1. alpha-elemental nitrogen [Pa-3], under 1 GPa pressure: rVV10 (remark: without LO-TO splitting) top zone-centre optical mode 2325 cm⁻¹; vs measured: N2 (Pa-3) at ambient pressure: highest zone-centre phonon 2328 cm⁻¹ (Raman)
2. trigonal diphosphorus triselenide [P-3m1]: rev-vdW-DF2 (remark: without LO-TO splitting) top zone-centre optical mode 357 cm⁻¹
3. monoclinic Sc<sub>2</sub>InBN<sub>4</sub> [Pm]: DFT-HSE06 (remark: without LO-TO splitting) top zone-centre optical mode 1123 cm⁻¹
4. trigonal Ru<sub>2</sub>Al<sub>3</sub> [P-3m1]: PET-OMat-S (machine-learned potential) (remark: without LO-TO splitting) top zone-centre optical mode 358 cm⁻¹
5. orthorhombic Ti<sub>4</sub>W<sub>3</sub>Al [Pmmm]: MACE-MPA-0 (machine-learned potential) (remark: without LO-TO splitting) top zone-centre optical mode 287 cm⁻¹
6. rhombohedral Mg<sub>3</sub>ZrRh<sub>4</sub> [R-3m]: PET-MAD-S 1.6 (machine-learned potential) (remark: without LO-TO splitting) top zone-centre optical mode 307 cm⁻¹
7. NaHClBr [Cm], +0.75% biaxial strain in the (100) plane: DFT-PBEsol (remark: doubtful: two programs disagree under PBEsol; without LO-TO splitting) top zone-centre optical mode 1193 cm⁻¹
8. tetragonal SrNbNO<sub>2</sub> [I4cm], [110] axis strained uniaxially by +1%: DFT-r2SCAN (remark: without LO-TO splitting) top zone-centre optical mode 929 cm⁻¹
9. trigonal Co<sub>2</sub>Al<sub>2</sub>Si [P-3m1], [0001] axis strained uniaxially by +1%: DFT-PBEsol (remark: without LO-TO splitting) top zone-centre optical mode 389 cm⁻¹
10. Fe3Cu4Ga [P4/mmm], on the lattice of Fe3Co4Ga: SevenNet-0 (machine-learned potential) (remark: without LO-TO splitting) top zone-centre optical mode 246 cm⁻¹
11. orthorhombic TaAu [Pmma]: PET-OMat-S (machine-learned potential) (remark: without LO-TO splitting) top zone-centre optical mode 160 cm⁻¹
12. In3GaAl2As6 [P-4m2]: PET-OMAD-S+D3(BJ) (machine-learned potential) (remark: without LO-TO splitting) top zone-centre optical mode 367 cm⁻¹
13. β-divanadium pentoxide [P2<sub>1</sub>/m]: HSE06+D3(BJ) (remark: without LO-TO splitting) top zone-centre optical mode 1160 cm⁻¹; vs measured: highest zone-centre phonon 1017 cm⁻¹ (powder, Raman spectroscopy)
14. cubic NbZrMo<sub>4</sub> [F-43m]: DFT-PBEsol (remark: without LO-TO splitting) top zone-centre optical mode 352 cm⁻¹
15. tetragonal K<sub>2</sub>Li<sub>2</sub>SeTe [P4mm], [110] axis strained uniaxially by +2.4%: DFT-HSE06 (remark: without LO-TO splitting) top zone-centre optical mode 344 cm⁻¹
16. monoclinic Ag<sub>2</sub>GeS<sub>3</sub> [Cc]: DFT-PBEsol (remark: without LO-TO splitting) top zone-centre optical mode 400 cm⁻¹
17. rhombohedral LaCuSeTe [R-3m]: SevenNet-l3i5 (machine-learned potential) (remark: without LO-TO splitting) top zone-centre optical mode 174 cm⁻¹
18. trigonal SrPb<sub>2</sub>Te<sub>3</sub> [P-3m1]: DFT-r2SCAN (remark: without LO-TO splitting) top zone-centre optical mode 137 cm⁻¹
19. monoclinic dialuminum trisulfide [C2/m]: DFT-PBEsol (remark: without LO-TO splitting) top zone-centre optical mode 474 cm⁻¹
20. monoclinic TaSb<sub>4</sub> [C2/c], fixed VSb<sub>4</sub> cell: DFT-PBEsol (remark: without LO-TO splitting) top zone-centre optical mode 230 cm⁻¹
21. monoclinic Ba<sub>2</sub>LaTaO<sub>6</sub> [C2/m], (001) biaxial strain, ε<sub>∥</sub> = -3%, ε<sub>⊥</sub> = 0: DFT-r2SCAN (remark: without LO-TO splitting) top zone-centre optical mode 831 cm⁻¹
22. orthorhombic Bi<sub>2</sub>TeO<sub>6</sub> [Ccce]: MACE-MPA-0 (machine-learned potential) (remark: without LO-TO splitting) top zone-centre optical mode 702 cm⁻¹
23. orthorhombic Pb<sub>3</sub>MgSeTe<sub>3</sub> [Amm2]: DFT-HSE06 (remark: without LO-TO splitting) top zone-centre optical mode 197 cm⁻¹
24. Nb3Rh [Pm-3n], +2% biaxial strain in the (111) plane: DFT-r2SCAN (remark: without LO-TO splitting) top zone-centre optical mode 295 cm⁻¹
25. delafossite AgInO2 [R-3m], +1.2% uniaxial strain along [1-100]: DFT-PBEsol (remark: without LO-TO splitting) top zone-centre optical mode 599 cm⁻¹; vs measured: unstrained AgInO2 (3-layer polytype, R-3m): highest zone-centre phonon 614 cm⁻¹ (powder, Raman)
26. Ge2As2Te5 [P-3m1], -2.4% biaxial strain in the (10-10) plane: r2SCAN+rVV10 (remark: without LO-TO splitting) top zone-centre optical mode 196 cm⁻¹
27. rhombohedral CdZn<sub>3</sub>Se<sub>2</sub>Te<sub>2</sub> [R3m]: PET-OMat-S (machine-learned potential) (remark: without LO-TO splitting) top zone-centre optical mode 211 cm⁻¹
28. cubic NiAlGe [F-43m], under 16 GPa pressure: PET-OMAD-S (machine-learned potential) (remark: without LO-TO splitting) top zone-centre optical mode 355 cm⁻¹
29. wurtzite carborundum, biaxial ε<sub>∥</sub> = +2.4%, (11-20) plane: DFT-PBEsol (remark: without LO-TO splitting) top zone-centre optical mode 779 cm⁻¹; vs measured: unstrained SiC (3-layer polytype, F-43m): highest zone-centre phonon 795 cm⁻¹ (Raman)
30. tetragonal Mo<sub>2</sub>Ru [I4/mmm]: DFT-HSE06 (remark: without LO-TO splitting) top zone-centre optical mode 298 cm⁻¹
31. Hf2PdAu [Fm-3m]: PET-OMat-S (machine-learned potential) (remark: without LO-TO splitting) top zone-centre optical mode 115 cm⁻¹
32. rhombohedral Ge<sub>4</sub>SSe<sub>3</sub> [R-3m]: PET-OMat-S (machine-learned potential) (remark: without LO-TO splitting) top zone-centre optical mode 217 cm⁻¹